| Crystal | Symmetry | Method | Volume [Å³ per atom] | measured |
|---|---|---|---|---|
| K2MgSiS4 | I-42m | HSEsol | 22.8 | - |
| CrTmTeO₆ | P3̄1c, trigonal | r2SCAN+U | 11.9 | - |
| LiB₄CN₃ | Cmcm, orthorhombic | r2SCAN | 9.5 | - |
| Th3P4-type Th₃Sb₄ | - | r2SCAN | 30.3 | volume = 29.51 Å³/atom (diffraction) |
| GaTi₃ | I4/mmm, tetragonal | r2SCAN | 16.3 | GaTi3 (P63/mmc): volume = 16.54 Å³/atom (diffraction) |
| Be₅Fe | F4̄3m, cubic | PBE | 8.2 | - |
| TiK₆Te₄ | P4₂/nmc, tetragonal | r2SCAN | 43.0 | - |
| Cs2LiCo3F12 | R-3m | r2SCAN | 14.9 | - |
| NiFe₄ | R3̄m, rhombohedral | r2SCAN | 11.7 | - |
| PbAlRh₂ | P6₃/mmc, hexagonal | r2SCAN | 17.2 | - |
| HfMg₂Br₆ | P3m1, trigonal | r2SCAN+rVV10 | 25.3 | - |
| dirubidium hexafluoromanganate | P6₃mc, hexagonal | r2SCAN+U+rVV10 | 15.5 | volume = 15.67 Å³/atom (diffraction) |
| HfMnLi₂F₈ | I4̄, tetragonal | r2SCAN+U | 10.8 | - |
| BeMnSi | P2₁/m, monoclinic | r2SCAN | 10.7 | - |
| GaIn₄RhU | P4/mmm, tetragonal | r2SCAN | 22.2 | - |
| IrMnP | P4/nmm, tetragonal | r2SCAN | 14.5 | - |